monoclinic Rb2ZrMo3O12 (rubidium zirconium molybdenum oxide) in C2/c, #15
functional: DFT-r2SCAN
r2SCAN gap without the coupling: 4.02 eV

triclinic C8H9I3O2Te in P-1, #2
functional: DFT-r2SCAN
r2SCAN gap without the coupling: 1.73 eV

monoclinic C6H13NO4 in P2/c, #13
functional: DFT-r2SCAN
r2SCAN gap without the coupling: 4.16 eV

cubic Sr4As2Se in Fd-3m, #227
functional: DFT-r2SCAN
r2SCAN gap without the coupling: 1.26 eV

Mg2Ta2O7 in P-1
functional: DFT-r2SCAN
r2SCAN gap without the coupling: 4.48 eV

ZrPtSn in F-43m
functional: DFT-r2SCAN
r2SCAN gap without the coupling: 1.12 eV

monoclinic C8H7FO3 in C2, #5
functional: DFT-r2SCAN
r2SCAN gap without the coupling: 3.71 eV

monoclinic Na2PaTaN4 (sodium protactinium tantalum nitride) in P2/m, #10
functional: DFT-r2SCAN
r2SCAN gap without the coupling: 1.02 eV

orthorhombic ordered GeTe0.5Se0.5 in Pmc21, #26
functional: DFT-r2SCAN
r2SCAN gap without the coupling: 0.33 eV

triclinic C17H23Cl2N3O2Zn in P1, #1
functional: DFT-r2SCAN
r2SCAN gap without the coupling: 2.90 eV

monoclinic Rb2TiI4Cl2 in C2/m, #12
functional: DFT-r2SCAN
r2SCAN gap without the coupling: 1.16 eV

K2LaCl5 in Pnma
functional: DFT-r2SCAN
r2SCAN gap without the coupling: 4.81 eV

monoclinic C6H4O2NI in P21, #4
functional: DFT-r2SCAN
r2SCAN gap without the coupling: 2.34 eV

monoclinic Bi2Se3 (bismuth selenide) in C2/m, #12
functional: DFT-r2SCAN
r2SCAN gap without the coupling: 0.63 eV
measured: Bi2Se3 (tetradymite, R-3m): band gap 0.27 eV (298 K)

monoclinic SrMgI4 (strontium magnesium iodide) in P2/m, #10
functional: DFT-r2SCAN
r2SCAN gap without the coupling: 3.62 eV

RbAgSe4 in P212121
functional: DFT-r2SCAN
r2SCAN gap without the coupling: 1.38 eV
measured: band gap 1.58 eV (optical diffuse reflectance)